We ran PET-OMat-S (machine-learned potential) on tetragonal Sc2GaN3 in #139 (-3.6% uniaxial deformation along [001]) (remark: without LO-TO splitting) and found that its highest phonon wavenumber at q = 0 (without LO–TO splitting) is 726 cm^-1.
When SiGe5 in I-4m2 is calculated with Tersoff (force field), the volume per atom is 22.2 Å3/atom.
When monoclinic H2CdGeO4 in #6 is calculated with DFT (PBEsol), the volume per atom is 8.9 Å3/atom.
We ran DFT (PBE) on orthorhombic Fe2Co3Au3 in #47 and found that its density of states within about 0.2 eV of the Fermi energy is 0.842 states/eV per atom, its spin polarization near EF is -65.34 % and its largest single-site spin moment (m_max) is 2.977 μB.
When orthorhombic MnFeCoNi in #38 is calculated with DFT (PBE), the net spin moment is 2.13 μB per atom. Measurements on MnFeCoNi (fcc, Fm-3m) find a saturation moment per atom of 0.19 μB (as-cast, not at 0 K).
We ran EAM (force field) on Nb (niobium) (biaxial ε∥ = -1.5%, (001) plane) and found that its volume per atom is 17.9 Å3/atom. As measured, unstrained Nb (Im-3m) has a volume of 17.98 Å³/atom (diffraction).
When CoPd in R-3m (+2.25% uniaxial strain along [0001]) is calculated with DFT (PBEsol), the net spin moment is 1.09 μB per atom. Experiment gives unstrained CoPd (Fm-3m) a saturation moment per atom of 1.16 μB (extrapolated to 0 K and infinite field, magnetic induction).
When β-LiPb in #221 is calculated with r2SCAN meta-GGA, the density of states within about 0.2 eV of the Fermi energy is 0.320 states/eV per atom and the mean magnitude of the group velocity on the Fermi surface is 15.22 10⁵ m/s.